Task: estimate the DFT-PBEsol result for pyrite-type rhodium ditelluride(001) (9.6 Å slab).
Answer: electronic density of states near the Fermi level (within about 0.2 eV) 0.492 states/eV per atom

Task: estimate the r2SCAN+D3(BJ) result for Ga$_{Ge}$ in Ge$_2$SiN$_4$ [I$\bar{4}$2d] (site fraction 1/8).
Answer: calculated widest band gap in the vicinity of the Fermi level 2.886 eV and calculated energy of the lowest unoccupied state relative to the highest occupied state 0.000 eV

Task: estimate the DFT (LDA) result for CdZnMoWO8 [P2].
Answer: mixing enthalpy with respect to P2 CdZnW$_2$O$_8$ and P2 CdZnMo$_2$O$_8$ 1.187 meV/atom

Task: estimate the DFT (LDA) result for Na4SeSO8 [F222].
Answer: mixing enthalpy with respect to Fddd Na$_2$SO$_4$ and Fddd Na$_2$SeO$_4$ 3.524 meV/atom

Task: estimate the PET-MAD-S 1.6 (machine-learned potential) result for In$_2$GaB$_3$Al$_2$P$_8$ [Pm].
Answer: polycrystalline longitudinal elastic wave velocity v$_l$ 6.950 km/s, transverse elastic wave velocity in the polycrystal 4.085 km/s and Debye characteristic temperature from elastic data 514.8 K

Q: What does DFT-PBEsol give for Si$_{As}$ (8-fold site) in RbZn$_4$As$_3$ [P4/mmm] (site fraction 1/12) (remark: doubtful)?
A: The substitution energy is 0.53 eV.

Q: What does DFT-PBE give for PdNiAlBi(100) [Pmn2$_1$] (4.2 Å slab)?
A: The work function is 4.29 eV.

Task: estimate the DFT-PBEsol result for Au$_2$In$_3$Sb [R3m].
Answer: a-axis lattice constant 4.643 Å and unit-cell edge length c 23.08 Å

Q: What does PBE+D3(BJ) give for Pb$_{In}$ (site 1 of 4) in ordered InTe$_{0.25}$Se$_{0.5}$S$_{0.25}$ [P3m1] (site fraction 1/16)?
A: The substitution energy is 1.13 eV.

Q: What does DFT-PBEsol give for the (010) surface of HfZrTiN3 [Imm2] (6.7 Å film)?
A: The surface energy σ is 1.56 J/m^2.

Task: estimate the PET-OMat-S (machine-learned potential) result for a neutral Sn-on-Pb antisite (site 1 of 2) in Pb4SnTe5 [C2/m] (30-atom cell, from the pure elements).
Answer: defect formation enthalpy ΔH$_f$ 0.23 eV

Q: What does r2SCAN+rVV10 give for YSc$_2$Al$_3$N$_6$ [Cm]?
A: The V/N is 10.9 Å³ per atom.

Q: What does DFT-PBEsol give for Mn substituting for Ni in 1T-NiTe2 [P-3m1] (1 in 9) (remark: doubtful)?
A: The substitution energy is 0.45 eV.

Task: estimate the PBE+D3(BJ) result for the (11-20) surface of AgInSTe [R3m] (4.0 Å film).
Answer: VBM depth below vacuum 5.83 eV

Q: What does r2SCAN+rVV10 give for a sheet of 1T-chromium ditelluride (1L)?
A: The electronic density of states near the Fermi level (within about 0.2 eV) is 0.405 states/eV per atom, the degree of spin polarisation around E$_F$ is 48.74 % and the maximum spin magnetic moment on a single atom is 2.931 Bohr magnetons.

Q: What does PET-OMAD-S (machine-learned potential) give for CaMg$_2$Bi$_2$ [P$\bar{3}$m1]?
A: The V/N is 29.4 Å³ per atom.
When it is measured, the volume is 29.57 Å³/atom (173 K, diffraction).

Q: What does DFT-PBEsol give for a (110) film of BeFeNiSi (ca. 8 Å thick, outermost beryllium exchanged for gallium)?
A: The work function is 4.73 eV.

Task: estimate the WC result for B$_{C}$ (site 2 of 3) in ordered Ta$_{0.8}$Nb$_{0.2}$C [R$\bar{3}$m] (20% B substitution).
Answer: electronic density of states near the Fermi level (within about 0.4 eV) 0.326 states/eV per atom

Task: estimate the DFT (r2SCAN) result for a neutral Li vacancy in LiCu3 [I4/mmm] (32-atom cell, Li-rich).
Answer: defect formation enthalpy ΔH$_f$ 1.28 eV

Task: estimate the PET-OMat-S (machine-learned potential) result for CuZnSSe [P3m1].
Answer: E$_{form}$ -0.44 eV per atom

Task: estimate the PBE+D3(BJ) result for Li$_2$AgSb(100) [Cmcm] (12.1 Å slab) (remark: doubtful: it includes the strain energy of another functional's geometry).
Answer: surface energy σ 0.72 J/m^2

Q: What does AM05 give for Cs4RbCa2As3 [I4/mmm]?
A: The orientationally averaged effective hole mass (harmonic average) is 0.699 m_e and the mixing enthalpy with respect to I4/mmm Rb$_5$Ca$_2$As$_3$ and I4/mmm Cs$_5$Ca$_2$As$_3$ is 5.118 meV/atom.

Q: What does DFT (LDA) give for monoclinic ZrO2 [P21/c]?
A: The calculated band gap is 3.55 eV.
When ZrO2 (P21/c) is measured, the band gap is 5.5 eV.

Task: estimate the DFT (LDA) result for a sheet of ordered WSe$_{1.5}$Te$_{0.5}$ [Pmn2$_1$] (1L).
Answer: average electron effective mass 0.42 m_e